Formula	Symmetry	Case	Functional	Remark	Result	measured
Hg₃Sb₂	Pn3̄m	-	PBEsol	-	ΔHf 0.21 eV/atom	-
cubic CsO₄Cl	-	-	PET-MAD-S 1.6 (machine-learned potential)	-	min. optical phonon freq. at Γ (imag. as negative) 58.95 cm-1	-
calomel (dimercury dichloride)	-	-	r2SCAN+D4	-	theoretical band gap Eg 2.72 eV	band gap 3.5 eV
ordered Ga₀.₅Al₁.₅O₃	R3	biaxially strained by +2.4% in the (0001) plane	PBE+D3	-	mh* (harmonic average over directions) 1.006 mₑ	-
NbW₂Mo₂	Fmmm	-	PET-MAD-S 1.6 (machine-learned potential)	without LO-TO splitting	highest phonon wavenumber at q = 0 (without LO–TO splitting) 204 cm-1	-
ScBN₂	P4/mmm	external pressure of 6 GPa	SevenNet-0 (machine-learned potential)	-	Hill-averaged shear modulus GH 70.89 GPa; aggregate Young's modulus Y (VRH) 190.2 GPa; C11 315.5 GPa; C12 107.2 GPa; C13 162.3 GPa; C33 310.3 GPa	-
AuBS2	P3m1	-	r2SCAN	without LO-TO splitting	highest phonon wavenumber at q = 0 (without LO–TO splitting) 922 cm-1	-
ordered MoS₁.₅Se₀.₅	C2/m	biaxially strained by +0.8% in the (100) plane	PBE+D3(BJ)	-	volume 18.2 Å³/atom	-
NaYF₄ (sodium yttrium tetrafluoride)	R3̄m	+1% uniaxial strain parallel to [0001]	GW (G0W0@PBE)	-	theoretical min. direct gap 10.15 eV	-
chalcopyrite silver indium ditelluride	-	-	MACE-MPA-0+D3(BJ) (machine-learned potential)	-	volume 33.5 Å³/atom	volume 33.02 Å³/atom (diffraction)
Co₂CuNi	Cmmm	-	PBEsol	-	ΔHf 0.11 eV/atom	-
In₂GaAlN₄	Cm	+0.75% uniaxial strain parallel to [100]	GFN1-xTB (tight binding)	-	volume 14.9 Å³/atom	-